Sn2Ag6Sr(102) slab (P4/mmm); r2SCAN meta-GGA; surface formation energy 0.73 J/m²
BiGa4Sb3 (P-43m), wavelength: 231, thickness: 10; r2SCAN+rVV10 (remark: only rough, in a semimetal); second-highest principal plasma energy divided by the highest 1
HfIrZn (Cmcm), (041) surface; r2SCAN meta-GGA; surface formation energy 1.99 J/m²
HgAg2GeSeS3 (Cm); G₀W₀@r2SCAN; G₀W₀ valence-band complexity factor 2.4; minimum directional hole effective mass (G₀W₀) 0.39 m_e; G0W0 hole effective mass along the heaviest direction 5.18 m_e; assured Nv*K* for holes from single-shot GW 2.0; assured hole density-of-states effective mass (G0W0) 1.17 m_e
P2Te3O11 (P21/c); r2SCANh; mean atomic volume 14.0 Å^3/atom; vs lab value: volume = 13.78 Å³/atom (diffraction)
La3SiSb (Pnma); r2SCAN+rVV10; formation energy -0.97 eV atom⁻¹
MnFeB2 (P21/m); r2SCAN meta-GGA; mean imaginary relative permittivity ε″ due to interband transitions in the 800–2500 nm range 34.8; mean absorption cross section per unit volume of a small sphere in water at wavelengths from 700 to 1350 nm 4.8 μm² per μm³; mean absorption cross section per unit volume of a small sphere in water at wavelengths from 400 to 700 nm 15.5 μm² per μm³
CoBe3 (I4/mmm); r2SCAN meta-GGA; maximum local magnetic moment 1.07 μB; μ_0M_s 0.35 T; spin polarization ratio at the Fermi energy (absolute value) 99 %; energy change from FM to the most stable non-FM ordering 14 meV per magnetic atom
HfAg4Te4 (I-42m); r2SCAN meta-GGA; ρ 6.80 g/cc; cohesive energy (E_coh) 3.36 eV atom⁻¹
delafossite cuprous ferrite (R-3m), double counting: following, bands: pbesol, kelvin: 600; PBEsol+DMFT at 600 K with no U on the anions; share of the density of states projected onto magnetic ions at the poorer gap edge in dynamical mean-field theory (0 if there is no gap or a wide band sets it) 15 %
Cu5Ti(331) slab (F-43m); r2SCAN meta-GGA; surface formation energy 1.81 J/m²
Ti2PbCaO6 (P4/mmm); HSE06 hybrid DFT; formation energy -2.77 eV atom⁻¹
gadolinium pyrosilicate (Gd2Si2O7) (Pnma); Meep, on r2SCAN with the gap of HSE06; wire-grid polarizer extinction ratio at 193 nm -0.1 dB; wire-grid transmittance T at λ = 193 nm 96 %
NbCuK2Se4 (Fddd); Boltzmann equation in r2SCAN; relative coherence contribution to the lattice thermal conductivity at room temperature (BTE, r2SCAN) 25.70 %; r2SCAN Boltzmann-transport lattice thermal conductivity anisotropy (highest/lowest direction) at room temperature 3.31; minimum principal component of κph(300 K) from the BTE at the r²SCAN level 0.26 W/(m K); average relative linewidth ⟨Γ/ω⟩ at room temperature from the r2SCAN phonon Boltzmann equation 7.60 %; mean phonon thermal conductivity at room temperature calculated with the r2SCAN functional 0.487 W/(m K)
LiNbO3-type lithium tantalate; r2SCANh; calculated VBM–CBM gap 5.25 eV; vs lab value: band gap = 4.5 eV (UV absorption edge)
c-boron nitride; r2SCAN meta-GGA; calculated VBM–CBM gap 4.97 eV; vs lab value: band gap = 6.2 eV (zinc blende, soft x-ray emission spectroscopy)
AlY3O6 (Cmc2_1); r2SCAN meta-GGA; mean free path above which phonons carry half of the heat at room temperature (Boltzmann transport, r²SCAN) 41.1 nm; relative weight of four-phonon processes in the scattering of heat-conducting phonons at room temperature (r2SCAN Boltzmann transport) 5.0 %
La4C5Cl2(001) slab (C2/m); r2SCAN meta-GGA; work function 2.59 eV
silver metasilicate (Ag2SiO3) (Cmc2_1); HSE06 hybrid DFT; calculated minimum direct band gap 2.22 eV; calculated E_gap with SO coupling 2.02 eV
AlInAu (F-43m); r2SCAN meta-GGA; calculated VBM–CBM gap 0.00 eV
Ba2CaSn2N2 (P21/m), (10-1) surface; r2SCAN meta-GGA; surface formation energy 0.53 J/m²
Ga3CuLi4 (R3m); r2SCAN meta-GGA; ρ 4.47 g/cc; energy above the lowest-energy combination of other phases 9 meV/atom; cohesive energy (E_coh) 2.67 eV atom⁻¹; density of states at the Fermi energy 0.23 per eV per atom
PdSr (Cmcm); r2SCAN meta-GGA; net magnetization 0.00 μB per atom
Ti4Cu3O12 (Immm); r2SCAN+U with the gap of HSE06, with independent particles; thin-film extinction coefficient (k) at λ = 193 nm 1.13; thin-film refractive index (n) at λ = 193 nm 1.45
BeCu2GeTe4 (I-4); r2SCAN+rVV10 with the gap of HSE06, with independent particles; thin-film extinction coefficient (k) at λ = 365 nm 1.39; thin-film refractive index (n) at λ = 365 nm 3.35
Hf2MgN3(010) slab (Pnma); r2SCAN meta-GGA; work function 2.16 eV
Ti2S (Pnnm); DFT (PBEsol); ρ 4.99 g/cc; energy above the lowest-energy combination of other phases -53 meV/atom; density of states at the Fermi energy 0.68 per eV per atom; vs lab value: density = 4.8 g/cm³
AgErTe2 (P3m1), temperature: 300; HSE06 hybrid DFT; HSE06 lattice thermal conductivity κ_lat in the c direction at room temperature from the phonon Boltzmann equation 0.73 W/(m K)
Ni9MgLa2(10-11) slab (R3m); r2SCAN meta-GGA; surface formation energy 1.57 J/m²
Nb2LaO6 (C2/m); r2SCAN meta-GGA; bulk elastic modulus 134 GPa
Ti4GaSn (P-6m2); r2SCAN+rVV10; ρ 6.18 g/cc; energy above the lowest-energy combination of other phases 38 meV/atom; cohesive energy (E_coh) 4.78 eV atom⁻¹; density of states at the Fermi energy 0.62 per eV per atom
VTiC (I-42d); r2SCAN meta-GGA; bulk elastic modulus 219 GPa